Computed values

According to SCAN, a Sc_{Al}⁰ center (5-fold site) in Al3 O6 Sc1 in P-3m1 (40-atom host supercell) has a calculated largest gap near E_F of 4.753 eV and a calculated E_gap (HOMO-LUMO) of 4.753 eV.
According to DFT-LDA, zinc-blende ZnO has a calculated largest gap near E_F of 0.784 eV and a calculated E_gap (HOMO-LUMO) of 0.784 eV. Experimentally, ZnO (F-43m) has a band gap of 3.27 eV (zinc blende).
According to DFT (PBE), Na1 P1 Zn1 in P4/nmm has a calculated largest gap near E_F of 0.947 eV and a calculated E_gap (HOMO-LUMO) of 0.947 eV.
At the r2SCAN meta-GGA level, W substituting for Ta in ferroelectric LiTaO3 in R3c (1 in 8) shows a calculated largest gap near E_F of 3.264 eV and a calculated E_gap (HOMO-LUMO) of 0.000 eV. Measurements on undoped LiTaO3 (R3c) find a band gap of 4.5 eV (UV absorption edge).
According to HSE06@PBE, a Va_{I}⁰ center (4-fold site) in I2 Li4 Se2 Sr1 in P4/mmm (36-atom host supercell) has a calculated largest gap near E_F of 1.890 eV, a calculated E_gap (HOMO-LUMO) of 0.669 eV, a total magnetic moment per cell of 1 μ_B and a highest spin moment of any atom of 0.021 μ_B.
At the HSE06@PBE level, ordered PbS0.5Te0.5 in R-3m shows a calculated largest gap near E_F of 0.957 eV and a calculated E_gap (HOMO-LUMO) of 0.957 eV.
At the DFT (PBEsol) level, a Cd_{Ga} center (site 2 of 3) in ordered Ga1.5Al0.5O3 in R3 (1 in every 12 substituted) shows a calculated largest gap near E_F of 2.755 eV and a calculated E_gap (HOMO-LUMO) of 0.000 eV. In the lab, Ga1.5Al0.5O3 (alloy, monoclinic beta, C2/m) shows a band gap of 5.15 eV (film, XPS energy loss onset).
At the HSE06 hybrid DFT level, Ge5 Si1 in I-4m2 shows a calculated largest gap near E_F of 1.004 eV and a calculated E_gap (HOMO-LUMO) of 1.004 eV.
At the DFT (PBEsol) level, a Ge_{Si} center in sinoite (Si2N2O) (1 in every 12 substituted) shows a calculated largest gap near E_F of 4.625 eV and a calculated E_gap (HOMO-LUMO) of 4.625 eV.
At the DFT (PBE) level, a N_{O} center (next to 2 Al) in Al2 Ga2 Ge1 O8 in C2/m (1 in every 16 substituted) shows a calculated largest gap near E_F of 1.556 eV and a calculated E_gap (HOMO-LUMO) of 1.102 eV.
At the DFT (PBEsol) level, a neutral Pb vacancy in SnPbTe2 in P4/nmm (32-atom cell) shows a calculated largest gap near E_F of 0.213 eV and a calculated E_gap (HOMO-LUMO) of 0.000 eV.
According to HSE06@PBE, a freestanding sheet of Al1 Ga2 In3 S3 Se3 has a calculated largest gap near E_F of 2.350 eV and a calculated E_gap (HOMO-LUMO) of 2.350 eV.
According to PBE+D3(BJ), Al1 As1 B2 P2 in Imm2 has a calculated largest gap near E_F of 0.229 eV and a calculated E_gap (HOMO-LUMO) of 0.229 eV.
At the DFT-LDA level, K3 Nb1 O8 in I-42m shows a calculated largest gap near E_F of 2.713 eV and a calculated E_gap (HOMO-LUMO) of 2.713 eV.
At the HSE03 level, a Va_{Se}⁰ center in a sheet of ordered AlSe0.5S0.5 (36-atom host supercell) shows a calculated largest gap near E_F of 1.846 eV and a calculated E_gap (HOMO-LUMO) of 1.846 eV.
According to DFT (PBEsol), Zn substituting for Mn in γ-HMnO2 in P21/c (25% Zn) (remark: not the ground state; doubtful: the moment doesn't fit the electron count, so bands are partly filled on this k-mesh) has a calculated largest gap near E_F of 0.476 eV and a calculated E_gap (HOMO-LUMO) of 0.000 eV.